Ti<sub>36</sub>Si<sub>18</sub>C<sub>18</sub>Cl (Amm2, No. 38), non-spin-polarized by DFT-r2SCAN -> ρ<sub>calc</sub> 4.38 g/cm3, atomisation energy per atom 6.18 eV atom⁻¹, D(E<sub>F</sub>) 0.398 per eV per atom
NaGdHgF<sub>6</sub> (P3, No. 143) by DFT-r2SCAN (remark: the magnetic order is undecided) -> net magnetization 0.78 μ_B/atom
La<sub>36</sub>W<sub>5</sub>AsO<sub>72</sub> (P-1, No. 2) by DFT-r2SCAN (remark: the magnetic order is undecided) -> largest atomic magnetic moment 0.20 μ_B, magnetization 0.01 T
Hf<sub>8</sub>GeTe<sub>7</sub>Se<sub>32</sub> (C2/m, No. 12) by DFT-HSE06 -> calculated band gap 0.26 eV
ordered Ba<sub>0.125</sub>Ca<sub>0.875</sub>F<sub>2</sub> (Fm-3m, No. 225) by DFT-r2SCAN -> cell volume per atom 14.2 A^3/atom
MgGeTeO<sub>6</sub> (P4<sub>2</sub>nm, No. 102) by HSEsol -> calculated band gap 3.38 eV
Fe<sub>2</sub>Ni<sub>3</sub> (C2/m, No. 12) by r²SCAN+rVV10 -> net magnetization 1.59 μ_B/atom [experiment: Fe0.4Ni0.6 (alloy, Fm-3m): saturation moment per atom 1.5 μB (magnetisation)]
LiSbF<sub>6</sub> (R-3, No. 148) by DFT-r2SCAN -> formation energy per atom -2.74 eV atom⁻¹
SnSbTe<sub>3</sub> (P2<sub>1</sub>/m, No. 11) by r²SCAN+rVV10 -> formation energy per atom -0.17 eV atom⁻¹
Y<sub>2</sub>Hf<sub>2</sub>N<sub>3</sub> (C2/m, No. 12) by DFT-r2SCAN -> compression modulus 166 GPa
Hf<sub>2</sub>Se (P6<sub>3</sub>/mmc, No. 194) by DFT-r2SCAN -> surface energy γ of the lowest-energy face in its most stable termination 1.26 J/m2, Φ (lowest-energy face, lowest-energy termination) 4.91 eV
CuGaGeTe<sub>4</sub> (I-4, No. 82) by the study of doping limits (r²SCAN+rVV10, against HSE06's band edges) -> n-type doping limit below the CBM 0.17 eV, p-type doping limit above the VBM 0.05 eV, lesser of the p-type doping limit above E<sub>V</sub> and the n-type doping limit below E<sub>C</sub> 0.05 eV
CaPd<sub>4</sub>Sn<sub>2</sub> (P4<sub>2</sub>/mnm, No. 136), (310) slab by DFT-r2SCAN -> surface energy per unit area 1.00 J/m2
Sr<sub>7</sub>W<sub>16</sub>SbO<sub>48</sub> (P1, No. 1) by r²SCAN+U -> G-modulus 39 GPa, Young's modulus (Y) 101 GPa
GaGe<sub>2</sub>Sb (I-42d, No. 122) by HSE06 with spin-orbit coupling -> difference between the direct and fundamental band gaps (HSE06+SOC) 0.00 eV, E<sub>g</sub>(HSE06) − E<sub>g</sub>(HSE06+SOC) 0.14 eV
MgV<sub>4</sub>O<sub>8</sub> (Imm2, No. 44) by r²SCAN+U -> formation energy per atom -2.52 eV atom⁻¹
In<sub>3</sub>Te<sub>2</sub> (R-3m, No. 166) by r²SCAN+rVV10 -> G-modulus 20 GPa, Young's modulus (Y) 51 GPa
CaRhSi<sub>3</sub> (I4mm, No. 107) by DFT-PBEsol -> Wulff-shape surface energy Σγ_hkl A<sub>hkl</sub>/ΣA_hkl 1.26 J/m2, area fraction of the dominant facet family in the Wulff shape 33.1 %, Wulff shape flatness 1, elongation of the equilibrium crystal shape 1.16, Wulff shape sphericity Ψ 0.96, E<sub>f</sub> of a 5 nm nanoparticle -0.520 eV atom⁻¹
Ta2GaC MAX phase (P63/mmc) by DFT-r2SCAN -> elongation of the equilibrium crystal shape 1.25, Wulff shape flatness 1, area fraction of the dominant facet family in the Wulff shape 49.5 %, Wulff-shape surface energy Σγ_hkl A<sub>hkl</sub>/ΣA_hkl 2.31 J/m2, E<sub>f</sub> of a 5 nm nanoparticle -0.314 eV atom⁻¹, Wulff shape sphericity Ψ 0.93
beta-Ge<sub>3</sub>N<sub>4</sub> by r²SCANh -> formation energy per atom -0.18 eV atom⁻¹ [experiment: Ge3N4 (phase not stated): formation enthalpy -61.9 kJ/mol (298 K)]
eta-Mn3N2 (I4/mmm), neutral N vacancy by DFT-r2SCAN -> change in total cell magnetization due to one vacancy 0.23 μ_B
Ho<sub>3</sub>GaO<sub>6</sub> (Cmc2<sub>1</sub>, No. 36) by DFT-HSE06 (remark: 4f levels left out) -> calculated direct band gap 5.47 eV, calculated E<sub>g</sub> (with SOC) 5.33 eV
La<sub>3</sub>Mg<sub>4</sub>In<sub>4</sub> (Immm, No. 71) by DFT-r2SCAN -> compression modulus 51 GPa
ordered BePbAs<sub>0.5</sub>P<sub>1.5</sub> (C2, No. 5) by DFT-HSE06 -> calculated direct band gap 0.71 eV, calculated E<sub>g</sub> (with SOC) 0.52 eV
Cs<sub>2</sub>NiO<sub>2</sub> (I4/mmm, No. 139), (110) slab by PET-MAD -> adsorption energy of intact CH<sub>4</sub> from a machine-learned potential, with geometries optimized by the same potential -0.25 eV
ordered Mg<sub>0.2</sub>Zn<sub>0.8</sub>S (I-4, No. 82) by r²SCAN+rVV10 -> cell volume per atom 19.9 A^3/atom
Li<sub>2</sub>Si<sub>2</sub>O<sub>5</sub> (Ccc2, No. 37) by DFT-r2SCAN -> formation energy per atom -2.83 eV atom⁻¹ [experiment: formation enthalpy -602.5 kcal/mol (298 K, crystalline, from the elements)]
PdGeTe (Pca2<sub>1</sub>, No. 29), (010) slab by the study of adsorption in BEEF-vdW (on RPBE's structures) -> BEEF-vdW ensemble uncertainty in the H adsorption energy 0.14 eV, BEEF-vdW ensemble uncertainty in the S adsorption energy 0.15 eV, σ<sub>BEEF</sub>-vdW(ΔE<sub>ads</sub>(H) − ΔE<sub>ads</sub>(S)) 0.09 eV
Er2InTe (R-3m) by DFT-r2SCAN -> G-modulus 29 GPa, Young's modulus (Y) 75 GPa
ThHg<sub>2</sub> (P6<sub>3</sub>/mmc, No. 194), (20-23) slab by DFT-r2SCAN -> surface energy per unit area 1.07 J/m2
Al<sub>7</sub>Ta<sub>16</sub>AsO<sub>48</sub> (Fmmm, No. 69) by DFT-r2SCAN -> ρ<sub>calc</sub> 8.36 g/cm3, energy above the convex hull of competing phases 122 meV atom⁻¹, atomisation energy per atom 7.02 eV atom⁻¹
Ca<sub>3</sub>SnTe<sub>4</sub> (P4/mmm, No. 123) by DFT-PBEsol -> cell volume per atom 31.3 A^3/atom